First-principles data

According to rev-vdW-DF2, the zinc phosphide ZnP2 (#160) (using the HgP2 cell parameters) has an incompressibility of 17 GPa. Experimentally, ZnP2 (P43212) has a bulk modulus of 63.6 GPa (by ultrasound, on a single crystal).
According to HSE06+BSE, C6H16O4P2 (#2) (under an applied pressure of 4 GPa) has a binding energy of the lowest Q = 0 exciton of 0.738 eV, a lowest dipole-allowed exciton energy of 4.599 eV and a n at 589 nm including e–h interaction of 1.906.
At the r2SCANh level, K7Au5Sb4O16 (#3) (using the K7Ag5Sb4O16 cell parameters) shows a calculated E_g of 2.0 eV.
According to rVV10, V3Hf4Ga intermetallic (#47) (remark: doubtful) has a lowest zone-centre optic mode frequency (negative when imaginary) of 36.17 cm⁻¹.
At the SevenNet-l3i5 (machine-learned potential) level, La6GePb2 (#38) (remark: doubtful) shows a volume of 33 Å³/atom.
According to optB88-vdW, the strontium aluminum telluride Sr2Al2Te5 (#164) (remark: doubtful: it includes the strain energy of another functional's geometry) has a ΔE_f of -1.1 eV per atom.
At the r2SCAN meta-GGA level, the titanium vanadium boride TiVB2 (#38) shows a length of lattice vector a of 3.001 Å, a lattice parameter b of 3.137 Å, a lattice parameter c of 8.293 Å, a ρ of 5.123 g/cm3 and an average nearest-neighbour interatomic distance of 2.041 Å.
According to r2SCAN meta-GGA, the titanium ruthenium nickel boride Ti2Ru4Ni2B (#139) has an incompressibility of 251 GPa.
At the AM05 level, UCuBi2 intermetallic (#129) (remark: not the ground state) shows a DOS within ~0.2 eV of E_F of 2.459 states/eV per atom, a near-E_F spin polarization of 87.20 % and a highest spin moment of any atom of 2.279 Bohr magnetons.
At the DFT (PBEsol) level, Ta3VMn4Co8 intermetallic (#221) (biaxial ε_∥ = +1.5%, (111) plane) shows a net magnetic moment μ of 1.4 μB/atom.
At the LAK level, Nb2TaSiGe5 (C2) (remark: doubtful: it includes the strain energy of another functional's geometry) shows a ΔE_f of -0.2 eV per atom.
According to PBEsol+DMFT, ordered Ta0.8Nb0.2W (#123) has a largest persistent d-electron local moment in the paramagnet of 0.000 Bohr magnetons, a highest instantaneous on-site magnetic moment of the d electrons of 1.702 Bohr magnetons and a m*/m_band of 1.006.
According to PET-OMAD-S (machine-learned potential), NbVRu3Pb2 intermetallic (#160) (remark: without LO-TO splitting) has a highest optical phonon frequency at Γ of 233 cm⁻¹.
At the BEEF-vdW level, the rubidium manganese hydride Rb2MnH4 (#139) (remark: not the ground state; doubtful: it relaxed to a cell whose proportions differ from the given one's by over 8%) shows a net magnetic moment μ of 0.7 μB/atom.
At the optB86b-vdW level, FeTi2S4 (Fd-3m) (remark: not the ground state) shows a DOS within ~0.4 eV of E_F of 0.848 states/eV per atom, a near-E_F spin polarization of -61.71 % and a highest spin moment of any atom of 2.601 Bohr magnetons.
At the revPBE0 level, C4H24Cl2N8NiO8Se4 (P-1) shows a highest spin moment of any atom of 1.703 Bohr magnetons.
According to SevenNet-l3i5 (machine-learned potential), Cu2ZnGaTe4 (I-4) (-1% uniaxial strain along [100]) has a strain energy of 0.409 meV per atom and an axial stress under uniaxial loading (tensile positive) of -0.462 GPa.
At the DD-r2SCANH level, Na2Nb2Se3Te (#156) shows a calculated minimum direct energy gap of 1.418 eV.
At the PET-OMAD-S (machine-learned potential) level, HfZrN2 (C2/m) (-0.5% biaxial strain in the (001) plane) shows a volume of 12 Å³/atom.
At the DFT (PBEsol) level, the yttrium iridium germanide YIrGe2 (#63) (under an applied pressure of 9 GPa) shows a DOS within ~0.2 eV of E_F of 0.389 states/eV per atom.
According to r2SCAN meta-GGA, TaPt6Sn intermetallic (#123) (biaxial ε_∥ = -3%, (001) plane) has a length of lattice vector a of 3.873 Å, a lattice parameter c of 8.328 Å, a ρ of 19.54 g/cm3, an average nearest-neighbour interatomic distance of 2.738 Å, a shortest bond length from Sn to its first coordination sphere of 2.738 Å and a longest Sn bond length in the first coordination shell of 2.925 Å.
According to DFT (PBEsol), Ba2PrRuO6 (P4/mmm) (+3% uniaxial strain along [100]) (remark: doubtful) has a DOS within ~0.2 eV of E_F of 0.639 states/eV per atom and a near-E_F spin polarization of 15.74 %.
At the MACE-MPA-0 (machine-learned potential) level, Ti5WPt4 intermetallic (#123) shows a ΔE_f of -0.7 eV per atom.
At the r2SCAN meta-GGA level, VO2(R) (-2.25% strain applied along the [110] axis) shows a length of lattice vector a of 4.487 Å, a lattice parameter c of 2.853 Å, a ρ of 4.795 g/cm3, an average nearest-neighbour interatomic distance of 1.898 Å, a shortest bond length from O to its first coordination sphere of 1.884 Å and a longest O bond length in the first coordination shell of 1.926 Å. Experiment gives unstrained VO2 (rutile, P42/mnm) a = 4.53, c = 2.869 Å (tetragonal high-temperature phase). Experiment gives unstrained VO2 (tetragonal, P42/mnm) a density of 4.65 g/cm³ (theoretical density).